A sheet of HfZrSiGeTe8 (-1% uniaxial strain along a shortest lattice vector) was studied in PBE, where its mean electron mass equals 0.50 m_e. hexagonal C₂SiZr [P6₃mc] was studied in PBE, where its calculated smallest direct gap equals 0.911 eV. Within PET-OMAD-S+D3(BJ) (machine-learned potential), orthorhombic ordered MoS₀.₅Se₁.₅ [Imm2] (+2% biaxial strain in the (010) plane) is found to have an energy relative to the unstrained cell of 10.62 meV/atom and a mean in-plane stress, positive in tension of 4.582 GPa. Within PBEsol, rhombohedral Co₄GaMn₂Si [R3̄m] is found to have a density of states within about 0.2 eV of the Fermi level of 0.379 states/eV per atom, a spin polarisation near the Fermi level of 94.99 % and a largest spin moment on one atom of 2.672 μB. Within PBEsol, hcp Al [P63/mmc] is found to have a density of 2.737 g/cm³, a mean distance to the nearest neighbour of 2.832 Å, a lattice constant a of 2.832 Å and a mean distance from the Al site to its 12 nearest neighbours of 2.850 Å. Experiment gives Al (fcc, Fm-3m) a density of 2.7 g/cm³. Within PET-OMAD-S (machine-learned potential), trigonal C₂K₂Pd [P3̄m1] (-1.5% biaxial strain in the (10-10) plane) is found to have a volume of 23.0 Å³/atom. A free-standing 2D crystal of O₂S₃SeTiZr was studied in HSE06, where its calculated smallest direct gap equals 1.617 eV. Within PBEsol, hexagonal FeInO₃ [P6₃/mmc] (-2% biaxial strain in the (0001) plane) is found to have a lattice constant a of 3.240 Å, a lattice constant c of 12.02 Å, a density of 6.643 g/cm³, a mean distance to the nearest neighbour of 1.949 Å, a shortest distance from O to its first shell of neighbours of 1.871 Å and a longest distance from O to its first shell of neighbours of 1.919 Å. Measurements on unstrained FeInO3 (P63/mmc) find a = 3.327, c = 12.175 Å (296 K, diffraction).